DFT results

D8₈ Mn$_{5}$Si$_{3}$ by PET-OMat-S (machine-learned potential) => volume 11.7 Å³ per atom [measured: volume = 12.44 Å³/atom (diffraction)]
Co$_{2}$Fe$_{3}$ (space group Fmmm), -1% (100) biaxial strain by MEAM (force field) => volume 11.4 Å³ per atom
CaNi$_{2}$PbZr (space group Cmmm), pressurized to 2 GPa by MACE-MPA-0 (machine-learned potential) => volume 19.0 Å³ per atom
GeO$_{6}$PbW (space group P2), pressurized to 1 GPa by GGA-PBEsol => volume 18.5 Å³ per atom
ordered In$_{0.5}$Ga$_{0.5}$Bi (space group R-3m) by vdW-DF-cx => volume 28.5 Å³ per atom
cubic Cu$_{2}$Te, pressurized to 9 GPa by PET-OMat-S (machine-learned potential) => volume 17.6 Å³ per atom
CoNi$_{4}$Si$_{10}$ (space group Immm) by r²SCAN => volume 12.8 Å³ per atom
ordered CuAl$_{0.5}$Ga$_{0.5}$O$_{2}$ (space group P-3m1) by SevenNet-0 (machine-learned potential) => volume 10.8 Å³ per atom
ordered Al$_{0.25}$In$_{0.75}$P (space group Cm) by PET-OMat-S (machine-learned potential) => volume 24.9 Å³ per atom
LiCu2Zn (space group P4/mmm) by DFT-LDA => volume 11.3 Å³ per atom
ordered Mg$_{0.375}$Zn$_{0.625}$O (space group P3m1), P3m1 configuration, 12% heteroatomic pairs by GGA-PBEsol => volume 11.8 Å³ per atom
C$_{3}$Ge$_{2}$Hf$_{3}$Sn$_{2}$ (space group R3m) by DFT-LDA => volume 18.5 Å³ per atom